Simulation summary

compound & symmetry & method & result & expt. \\
\hline
zinc beryllium molybdenum nitride (ZnBe2MoN4) & Pc & DFT-HSE06 & calculated electronic band gap 3.2 eV & - \\
Cu2Mn4Se5 & Cm & DFT-r2SCAN & enthalpy of formation -0.7 eV per atom & - \\
Bi2YO4Cl & P4/mmm & DFT-PBE & V/N 17 Å^3/atom & volume = 16.46 Å³/atom (diffraction) \\
lutetium chromium oxide (Lu2Cr2O7) & C2/m & r2SCAN+U & calculated density 6.28 g cm⁻³; signed distance to the hull of all other phases (positive above) 79 meV per atom & - \\
vanadium arsenide (VAs2) & C2/m & DFT-r2SCAN & V/N 16 Å^3/atom & - \\
La-Tl compound La5Tl3 & I4/mcm & DFT-r2SCAN & net spin moment 0.1 μB per atom & - \\
BaMn(CO3)2 & R-3m & DFT-r2SCAN & calculated electronic band gap 3.1 eV & - \\
barium strontium technetium oxide (BaSrTc2O6) & Fm-3m & DFT-HSE06 & calculated smallest direct gap 2.87 eV; calculated density 6.78 g cm⁻³; signed distance to the hull of all other phases (positive above) 12 meV per atom & - \\
yttrium gold chloride (YAuCl6) & C2 & r2SCAN+rVV10 & V/N 28 Å^3/atom & - \\
Mn-Pd-Au compound MnPd5Au2 & P4/mmm & DFT-r2SCAN & Au d-band centre (occupied states only) -4.16 eV & - \\
Mn2TeI2 & Cc & DFT-r2SCAN & net spin moment 0.0 μB per atom & - \\
NaCl-type RbI & - & r2SCAN+rVV10 & compression modulus 13 GPa & bulk modulus = 10.6 GPa (300 K) \\
barium hafnium zirconium oxide (Ba2HfZrO6) & Fm-3m & DFT-HSE06 & calculated smallest direct gap 4.91 eV & - \\
sodium terbium oxide (NaTbO2) & I41/amd & DFT-r2SCAN & enthalpy of formation -3.1 eV per atom & - \\
BaSb2O6 & P-31m & DFT-PBE & enthalpy of formation -1.9 eV per atom & - \\
indium gallium bromide (In3GaBr4) & Pmm2 & r2SCAN, of the electrons alone, at long wavelengths & index of refraction (n) 2.742; birefringence Δn 0.328 & - \\